Computed values

- beta-TaNO in P21/c: PBE0@PBE theoretical band gap 3.95 eV; vs experiment: band gap 2.5 eV
- rhombohedral Al2NP(11-20) in No. 166, 9.4 Å film: r2SCAN theoretical band gap 0.00 eV
- rhombohedral ordered LiTa0.5Nb0.5O3 in No. 146: GW (G₀W₀@PBE) theoretical band gap 5.94 eV
- orthorhombic tridymite (O2Si) in No. 20, (110) facet, 13.2 Å film: HSE06@PBE theoretical band gap 3.48 eV; vs experiment: bulk O2Si (phase not stated): band gap 9.0 eV (300 K)
- chalcopyrite AgGaS2(110) in No. 122, 10.0 Å film: PBE0@PBE theoretical band gap 3.56 eV; vs experiment: bulk AgGaS2 (chalcopyrite, I-42d): band gap 2.7 eV (298 K)
- MgZn2O3 in Cm: AM05 theoretical band gap 1.46 eV; vs experiment: MgZn2O3 (alloy, P63mc): band gap 3.99 eV (film, optical transmission)
- Mo2S3Se in Pm: rev-vdW-DF2 theoretical band gap 0.80 eV; vs experiment: Mo2S3Se (alloy, P63/mmc): optical gap 1.79 eV (1 layer, photoluminescence)
- BiSbSe2Te in C2/m, sheet, 1 layer: PBE+D3 theoretical band gap 0.96 eV; vs experiment: bulk BiSbSe2Te (phase not stated): band gap 0.3 eV (single crystal, approximate, bulk gap of topological insulator)
- wurtzite CdS(10-10) in No. 186, 14.5 Å film: PBE+D3 theoretical band gap 1.33 eV; vs experiment: bulk CdS (hexagonal, P63mc): band gap 2.42 eV
- monoclinic ordered Sb2S1.5Te1.5 in No. 11: PBE+D3(BJ) theoretical band gap 0.35 eV
- trigonal ordered ZnS0.5Se0.5 in No. 156: HSE06@PBE theoretical band gap 2.39 eV
- In2GaSe4 in P3m1: PBE+D3(BJ) theoretical band gap 0.00 eV